Computed values

Q: What does PBEsol give for Sc4Ni5Zn [P4/mmm, #123]?
A: The single-crystal elastic constant C33 is 199.7 GPa, the single-crystal elastic constant C44 is 56.45 GPa, the VRH Poisson's ratio is 0.320, the longitudinal sound velocity vl (polycrystalline) is 5.601 km s⁻¹, the vt (polycrystal) is 2.884 km s⁻¹ and the elastic Debye temperature θD is 394.7 K.

Task: estimate the rev-vdW-DF2 result for a thin film exposing the (110) face of Mg2AuAg (~9 Å thick).
Answer: mean density of states in a window of roughly ±0.2 eV centred on EF 0.337 states/eV per atom

Task: estimate the LDA result for Ti2Cr2C3N [R-3m, #166].
Answer: mean density of states in a window of roughly ±0.4 eV centred on EF 0.547 states/eV per atom

Q: What does PBEsol give for the (11-20) surface of HfTi3Bi2P2 [P3m1] (9.2 Å film)?
A: The work function Φ is 4.16 eV.

Task: estimate the PBEsol0 result for the neutral point defect Va_Hf in LaHfNO2 [I2_12_12_1, #24] (supercell size: 30 atoms) (remark: doubtful: the moment doesn't fit the electron count, so bands are partly filled on this k-mesh).
Answer: theoretical largest energy gap near the Fermi level 1.945 eV, theoretical energy gap between occupied and unoccupied states 0.000 eV, total spin moment ms of the cell 3 μB and max. atomic spin moment ms 1.032 μB
As measured, undoped LaHfNO2 (Pnma) has a band gap of 3.35 eV.

Task: estimate the r2SCAN result for the (110) LiCu2Si surface [Fm-3m, #225] (slab thickness = 6.0 Å).
Answer: work function Φ 4.27 eV

Task: estimate the r2SCAN result for NaOsO3 [Pnma, #62].
Answer: mean density of states in a window of roughly ±0.4 eV centred on EF 0.607 states/eV per atom

Task: estimate the HSE06 result for As substituting for Te (next to 5 Pb and 1 Sn) in Pb3Sn2HgTe6 [Pm] (1 in 12) (remark: doubtful: the cells may differ in a second way, such as a distortion that only some of them made, so their differences needn't come from the stated change).
Answer: mean density of states in a window of roughly ±0.4 eV centred on EF 0.253 states/eV per atom